Computed values

r2SCAN predicts that clinopyroxene MnGeO3 (alternating spin-up and spin-down (001) planes) has a total magnetic moment per atom of 0.0 Bohr magnetons per atom.
PBEsol gives CuNiO2 [C2/c] a total magnetic moment per atom of 0.2 Bohr magnetons per atom.
r2SCAN gives tetragonal Sc6Ru4FeCo [P4/mmm, no. 123] (+3% strain along [100], no Poisson relaxation) a total magnetic moment per atom of 0.2 Bohr magnetons per atom.
WC gives cubic EuRh2 [Fd-3m, no. 227] (-3.6% biaxial strain parallel to (001), zero out-of-plane strain) a total magnetic moment per atom of 2.1 Bohr magnetons per atom.
optPBE-vdW gives orthorhombic ScFeAl2 [Cmcm, no. 63] (alternating spin-up and spin-down (100) planes) a total magnetic moment per atom of 0.0 Bohr magnetons per atom.
r2SCAN predicts that rhombohedral Sr8Ir4CoPt3 [R3m, no. 160] has a total magnetic moment per atom of 0.1 Bohr magnetons per atom.
r2SCAN gives hexagonal Mn2Rh3Ge [P6_3/mmc, no. 194] (remark: not the ground state) a total magnetic moment per atom of 1.5 Bohr magnetons per atom.
optB88-vdW gives monoclinic Y4FeRuCo2 [Pm, no. 6] a total magnetic moment per atom of 0.2 Bohr magnetons per atom.
SOGGA gives tetragonal SmIn2O4Cl [P4/mmm, no. 123] a total magnetic moment per atom of 0.6 Bohr magnetons per atom.
r2SCAN+rVV10 gives trigonal CsRbMgCrH6 [P3m1, no. 156] (alternating spin-up and spin-down (0001) planes) a total magnetic moment per atom of 0.0 Bohr magnetons per atom.
LDA gives monoclinic MnCrB8 [P2/m, no. 10] a total magnetic moment per atom of 0.0 Bohr magnetons per atom.
N12 predicts that FeCoRuGe [R3m] has a total magnetic moment per atom of 1.1 Bohr magnetons per atom. In experiments on FeCoRuGe (F-43m), the saturation moment per atom is 1.25 μB (5 K, isothermal magnetisation).
HSE06+D3(BJ) predicts that Mo2VS4Se2 [P3m1] has a total magnetic moment per atom of 0.1 Bohr magnetons per atom.
HSE06 predicts that rhombohedral NbWCo9Cu [R3m, no. 160] (remark: doubtful: the cell isn't fully relaxed) has a total magnetic moment per atom of 1.4 Bohr magnetons per atom.
LDA+SOC gives tetragonal TiFe2Al [P4/mmm, no. 123] a total magnetic moment per atom of 0.1 Bohr magnetons per atom. As measured, TiFe2Al (phase not stated) has a saturation moment per atom of 0.0275 μB (4.2 K).
HISS predicts that TaCo3 [Pmmn] has a total magnetic moment per atom of 1.0 Bohr magnetons per atom.
PBEsol predicts that tetragonal Co2RhNi2Al5 [P4mm, no. 99] (remark: doubtful) has a total magnetic moment per atom of 0.0 Bohr magnetons per atom.
GAM predicts that rhombohedral CaLa2IrO6 [R-3, no. 148] has a total magnetic moment per atom of 0.1 Bohr magnetons per atom.
PBEsol gives Rb2BaIrO4 [P-4m2] a total magnetic moment per atom of 0.0 Bohr magnetons per atom.
BLYP predicts that PtNi7 [P-6m2] (+1.5% uniaxial strain along [11-20]) has a total magnetic moment per atom of 0.6 Bohr magnetons per atom.
r2SCAN predicts that cubic Cr4SnS8 [F-43m, no. 216] (++−− spin pattern) has a total magnetic moment per atom of 0.0 Bohr magnetons per atom.
optB88-vdW predicts that tetragonal V2CoNiSi2 [P-4m2, no. 115] (+1% (001) biaxial strain) (remark: doubtful) has a total magnetic moment per atom of 0.1 Bohr magnetons per atom.
PBEsol gives tetragonal HfVRuNi [P4mm, no. 99] (lattice parameters set to HfTiRuNi values) a total magnetic moment per atom of 0.2 Bohr magnetons per atom.
PBEsol+SOC predicts that Co6AlGaSi4 [P6/mmm] (remark: doubtful) has a total magnetic moment per atom of 0.1 Bohr magnetons per atom.